| compound | symmetry | case | functional | remark | result | lab value |
|---|---|---|---|---|---|---|
| UAsS | P4/nmm | (100) surface, 7.6 Å film | r2SCAN meta-GGA | doubtful: it includes the strain energy of another functional's geometry | surface energy σ 1.06 J m⁻² | - |
| clinoenstatite-type magnesium metagermanate | - | - | AM05+SOC | - | calculated max. energy gap near E_F 2.826 eV; calculated ε(lowest unoccupied) − ε(highest occupied) 2.826 eV | MgGeO3 (Pbca): optical gap 5.68 eV (polycrystal, 295 K, diffuse reflectance) |
| titanium monoselenide (TiSe) | P-6m2 | (11-20) face, 8.4 Å film | r2SCAN meta-GGA | - | mean nearest-neighbour distance 2.547 angstrom; film thickness measured between the outermost atomic centers 7.438 angstrom; separation of the closest pair of atoms 2.515 angstrom | - |
| MgPd₆Zn₅ | Cmmm | neutral Mg on the Zn site (Mg_{Zn}) (site 3 of 3), 36-atom cell, from the pure elements | r2SCAN meta-GGA | - | defect formation enthalpy ΔH_f -0.27 eV | - |
| Mn₂RuC₆N₆ | P-31m | neutral Ru on the Mn site (Ru_{Mn}), 30-atom cell, from the pure elements | DFT (PBEsol) | - | defect formation enthalpy ΔH_f 2.09 eV | - |
| Pd5Au4Ag2 | P-1 | (100) surface, 9.5 Å film | HSEsol | - | calculated electronic band gap 0.00 eV | - |
| K₃Sb₂(110) | C2/c | 6.4 Å film | vdW-DF-cx | - | EA 0.98 eV | - |
| ordered In₀.₂₅Ga₀.₂₅Al₀.₅P₀.₅Sb₀.₅ | Cm | - | PET-OMAD-S (machine-learned potential) | - | Voigt–Reuss–Hill shear modulus 28.92 GPa; E_Hill 74.59 GPa; maximum zone-centre phonon frequency ω_max of the modelled cell 370.9 cm^-1; formation energy referenced to the Cm phases of GaAlPSb and InAlPSb 20.11 meV/atom; VRH Poisson's ratio 0.289; empirically predicted hardness H_V 4.367 GPa | - |